First-principles data

crystal; space group; case; theory; remark; result; observed
Cs2AgAlF6; Fm-3m; -; DFT-HSE06; -; calculated minimum direct energy gap 5.70 eV; -
half-Heusler LiZnSb; -; temperature: 300; Boltzmann equation in PET-MAD (on a structure that the potential relaxed and DFT didn't); -; κ-weighted median phonon MFP (MLIP, BTE, 300 K) 24.1 nm; -
tetragonal Ta4NiGe; P4/mcc; -; r2SCAN, from the Fermi surface; -; mean intraband plasma frequency 2.48 eV; -
scheelite-type ZrSiO4; -; -; DFT-HSE06; -; calculated band gap 6.0 eV; ZrSiO4 (amorphous): band gap 6.0 eV
K2GeF6; P-3m1; pH: 7; a Pourbaix diagram (r2SCAN, with tabulated energies of ions and oxides); -; "Pourbaix decomposition energy at pH 7 and 1.23 V 0.31 eV per atom; mole fraction of constituent elements other than O and H leached or evolved as gas at 1.23 V, pH 7 100 %; V(O-containing solid products)/V(parent) at pH 7, E = 1.23 V 0.0"; -
FeAs2; Pnnm; -; DFT-r2SCAN; -; net magnetic moment μ 0.0 μ_B/atom; -
cubic Cs3CoF6; Fm-3m; -; DFT-r2SCAN; -; V/N 20 Å³ per atom; -
hexagonal RhBe3; P63/mmc; -; DFT-r2SCAN; -; net magnetic moment μ 0.0 μ_B/atom; -
hexagonal TaBeB; P-6m2; -; DFT-r2SCAN; -; V/N 10 Å³ per atom; -
Cs2PbF6; P-3m1; -; DFT-r2SCAN; -; net magnetic moment μ 0.0 μ_B/atom; -
Ba2BiBr; R-3m; -; r2SCAN+rVV10; without LO-TO splitting; highest Γ-point phonon frequency 105 1/cm; -
trigonal Li2SiF6; P321; -; r2SCAN+rVV10; -; "D_calc 3.05 g/cm3; E_hull (compound itself excluded from the hull) -89 meV atom⁻¹; E_coh 4.91 eV per atom"; density 2.8 g/cm³ (hexagonal)